Calculated properties

Ba2I2MgS2 (No. 139) was studied in PBEsol, where its volume per atom equals 30.7 Å³ per atom.
cobalt molybdenum silicide (Co5MoSi4) (No. 123) was studied in MACE-MPA-0 (machine-learned potential), where its volume per atom equals 10.9 Å³ per atom.
Within PET-OMAD-S (machine-learned potential), the La-Rh-Ga compound LaRhGa3 (No. 107) is found to have a volume per atom of 19.2 Å³ per atom.
Within PBEsol, cesium copper fluoride (CsCuF3) (No. 127) (remark: doubtful) is found to have a volume per atom of 16.3 Å³ per atom.
Within r2SCAN, Li4Bi4Se3S (Cm) is found to have a volume per atom of 26.7 Å³ per atom.
PbSn2SSe2 (Fmmm) was studied in GAM, where its volume per atom equals 29.9 Å³ per atom.
Within r2SCAN+SOC, the Ta-Rh compound TaRh2 (No. 141) is found to have a volume per atom of 14.9 Å³ per atom.
Within r2SCAN, the V-Mo compound V11Mo (No. 71) is found to have a volume per atom of 13.4 Å³ per atom.
Within SevenNet-0 (machine-learned potential), the Ca-Sc-Au compound Ca3ScAu4 (No. 123) is found to have a volume per atom of 23.2 Å³ per atom.
Within PET-MAD-S 1.6 (machine-learned potential), the Pd-Ag compound Pd5Ag2 (No. 15) is found to have a volume per atom of 15.6 Å³ per atom.
Within r2SCAN, the Cr-Ru compound CrRu3 (No. 194) is found to have a volume per atom of 13.1 Å³ per atom.
Within PBEsol, cadmium zinc telluride (CdZn2Te3) (No. 44) is found to have a volume per atom of 29.8 Å³ per atom.
the Mg-Zn-In-Ga compound Mg12Zn2InGa3 (No. 174) was studied in SevenNet-0 (machine-learned potential), where its volume per atom equals 20.7 Å³ per atom.
Within r2SCAN, the Ba-Ga-Al compound BaGaAl (No. 187) is found to have a volume per atom of 30.0 Å³ per atom.
gallium aluminum phosphide (Ga2AlP3) (No. 9) was studied in PET-MAD-S 1.6 (machine-learned potential), where its volume per atom equals 20.3 Å³ per atom.
the Sc-Zn-Al compound Sc5Zn4Al (No. 123) was studied in r2SCAN, where its volume per atom equals 18.6 Å³ per atom.
Ti4NiPt (P4/mmm) was studied in HSE06, where its volume per atom equals 15.1 Å³ per atom.
Within BLYP, Pb5STe4 (No. 71) is found to have a volume per atom of 36.7 Å³ per atom.
barium palladium phosphide (BaPd2P4) (No. 139) was studied in r2SCAN-L, where its volume per atom equals 20.2 Å³ per atom.
Within EAM (force field), D0a MoNi3 (remark: doubtful: it relaxed to a cell whose proportions differ from the given one's by over 8%) is found to have a volume per atom of 12.0 Å³ per atom. As measured, it has a volume of 11.90 Å³/atom (diffraction).
Within BEEF-vdW, calcium rhodium silver nitride (Ca2RhAgN) (No. 123) is found to have a volume per atom of 20.0 Å³ per atom.
Within r2SCAN, L12 NbRu3 (No. 221) is found to have a volume per atom of 14.5 Å³ per atom.
Within r2SCAN, strontium copper oxide (Sr2Cu3O5) (No. 71) is found to have a volume per atom of 12.4 Å³ per atom.
potassium zinc fluoride (K2ZnF4) (No. 139) was studied in HSE06, where its volume per atom equals 15.7 Å³ per atom. As measured, it has a volume of 15.42 Å³/atom (diffraction).